With PBE, we obtain for orthorhombic Nb2HfPb3O9 (space group Cmmm, no. 65) (-1.2% biaxial strain in the (001) plane) a DOS near EF (about ±0.4 eV) of 0.303 states/eV per atom and a mean biaxial stress (tension positive) of -4.336 GPa.
With CHGNet 0.3.0 (machine-learned potential), we obtain for trigonal AlGaAsSb (space group P3m1, no. 156) (at 0.5 GPa) a V/N of 26.1 Å³/atom.
With vdW-DF, we obtain for Pd2InAl3 (space group Fmm2) (on the lattice of Cu2InAl3) a DOS near EF (about ±0.2 eV) of 0.378 states/eV per atom.
With PBE, we obtain for cubic SrF2 (at 2 GPa) a unit-cell parameter a of 5.801 Å, a ρ_calc of 4.275 g/cm^3, an average nearest-neighbor distance of 2.512 Å, a shortest F–neighbor distance in the first coordination shell of 2.512 Å, a distance from F to its farthest first-shell neighbor of 2.512 Å and a relative volume change of -2.855 %. In experiments on SrF2 (CaF2 type, Fm-3m) at ambient pressure, the density is 4.28 g/cm³ (powder, 301 K, X-ray diffraction). In experiments on SrF2 (fluorite type, Fm-3m) at ambient pressure, a = 5.8 Å.
Calculations on tetragonal AlPO4 (space group I-4, no. 82) (+2.4% uniaxial strain along [110], other dimensions held) with GLLB-SC yield a computed lowest direct band-gap energy E_dir of 10.21 eV.
Calculations on rhombohedral InScB2O6 (space group R-3, no. 148) (+2.4% uniaxial strain along [1-100]) with PET-MAD-S 1.6 (machine-learned potential) yield an E_strained − E_unstrained of 4.150 meV atom⁻¹ and a tension-positive uniaxial stress of 5.460 GPa.
With GFN1-xTB (tight binding), we obtain for monoclinic W4Se5S3 (space group Cm, no. 8) (-3.6% biaxial strain in the (100) plane) a V/N of 17.0 Å³/atom.
Calculations on monoclinic Ga2In3N5 (space group Cm, no. 8) with PET-OMat-S (machine-learned potential) yield a heat of formation of -0.15 eV per atom.
With PBEsol, we obtain for Ag (space group Fm-3m) (remark: doubtful) a single-crystal elastic constant C11 of 143.8 GPa, a Poisson's ratio from the Hill-averaged bulk and shear moduli of 0.367 and a speed of sound (longitudinal, polycrystalline) of 3.922 km/s. When Ag (Fm-3m) is measured, the C11 is 124 GPa (single crystal, 300 K), the Poisson's ratio is 0.37 (fcc, annealed) and the longitudinal speed of sound is 3.65 km/s (polycrystal, 295 K).
Calculations on B2 MnPd (space group Pm-3m) with PBEsol (remark: not the ground state) yield a heat of formation of -0.05 eV per atom.
With rev-vdW-DF2, we obtain for orthorhombic Cd2Sn2SeTe3 (space group Pmm2, no. 25) (+2.4% uniaxial strain along [001]) a DOS near EF (about ±0.2 eV) of 0.220 states/eV per atom, an E_strained − E_unstrained of 2.633 meV atom⁻¹ and a tension-positive uniaxial stress of 1.200 GPa.
With PBEsol, we obtain for cubic Ti4CoMgO8 (space group F-43m, no. 216) (remark: doubtful) a magnetic moment of 0.07 μB/atom.
Calculations on InGaAlN3 (space group Cm) (-1.2% uniaxial strain along [100]) with PET-MAD-S 1.6 (machine-learned potential) yield an E_strained − E_unstrained of 1.472 meV atom⁻¹ and a tension-positive uniaxial stress of -3.145 GPa.
Calculations on a sheet of ZrSe2 with PBEsol yield an average nearest-neighbor distance of 2.676 Å, a vertical height h between the lowest and highest atoms of 3.161 Å, a unit-cell parameter a of 3.741 Å and a Zr-site bond length averaged over the 6 nearest neighbours of 2.676 Å.
With PBEsol+D3(BJ), we obtain for orthorhombic Ga3NPAs (space group Imm2, no. 44) a lowest zone-centre optic mode frequency (negative when imaginary) of 68.03 1/cm.
Calculations on orthorhombic Sn2NiCu3Ag2 (space group Amm2, no. 38) with PW91 yield a DOS near EF (about ±0.2 eV) of 0.393 states/eV per atom.
Calculations on hexagonal PdNi (space group P-6m2, no. 187) with r2SCAN yield a magnetic moment of 0.59 μB/atom.
With r2SCAN, we obtain for Ti2IrNiSi2 (space group Pmn21) (-3% biaxial strain in the (100) plane) a distance from Ir to its farthest first-shell neighbor of 2.362 Å and an out-of-plane strain ε⊥ for the (100) orientation of 2.992 %.
With rigid-ion Morse (force field), we obtain for orthorhombic GeSiO4 (space group Cmmm, no. 65) (+2% biaxial strain in the (001) plane) a V/N of 9.1 Å³/atom.
Calculations on tetragonal GeBiSbSe4 (space group I-4m2, no. 119) with LDA yield a heat of formation of -0.13 eV per atom.
With GW (G0W0@PBE), we obtain for trigonal Mo2SSe2Te (space group P3m1, no. 156) a computed lowest direct band-gap energy E_dir of 1.169 eV.
Calculations on cubic TiTe2 (space group Pa-3, no. 205) with PBEsol yield a V/N of 25.6 Å³/atom. In experiments on TiTe2 (P-3m1), the volume is 26.76 Å³/atom (diffraction).
With MACE-MPA-0 (machine-learned potential), we obtain for orthorhombic GeSi4C4Sn (space group Imm2, no. 44) (+1% biaxial strain in the (001) plane) an E_strained − E_unstrained of 1.730 meV atom⁻¹ and a mean biaxial stress (tension positive) of 2.087 GPa.
With LDA, we obtain for jacutingaite HgPt2Se3 a DOS near EF (about ±0.4 eV) of 0.174 states/eV per atom.
With EAM (force field), we obtain for rhombohedral NiPt (space group R-3m, no. 166) a V/N of 12.7 Å³/atom.
Calculations on HgZnS2 (space group R3m) (-1.6% biaxial strain in the (11-20) plane) with CHGNet 0.3.0 (machine-learned potential) yield a V/N of 23.2 Å³/atom.
Calculations on NaCl-type AlAs with GFN1-xTB (tight binding) yield a Hill-averaged shear modulus GH of 37.35 GPa, an isotropic Young's modulus in the Voigt–Reuss–Hill (VRH) scheme of 98.60 GPa, a single-crystal elastic constant C11 of 210.1 GPa, a single-crystal elastic constant C12 of 31.99 GPa, a single-crystal elastic constant C44 of 18.98 GPa and a Poisson's ratio from the Hill-averaged bulk and shear moduli of 0.320. Experiment gives AlAs (F-43m) a shear modulus of 42.4 GPa and a Young's modulus of 116 GPa. Experiment gives AlAs (zincblende, F-43m) a Poisson's ratio of 0.3.
Calculations on trigonal NbSi5C3Ge3 (space group P3m1, no. 156) (+3.6% biaxial strain in the (0001) plane) with GFN1-xTB (tight binding) yield a V/N of 17.3 Å³/atom.
With HSE06@PBE, we obtain for GaAlSb2 (space group P3m1) a computed VBM–CBM gap of 0.73 eV.
With r2SCAN, we obtain for monoclinic AlYSi2O7 (space group C2, no. 5) an electron effective mass m* of 0.50 m0.
With PBE, we obtain for half-Heusler NiDySb a magnetic moment of 1.66 μB/atom.
Calculations on orthorhombic Ni6FeCo (space group Cmmm, no. 65) with PBEsol yield a magnetic moment of 1.06 μB/atom.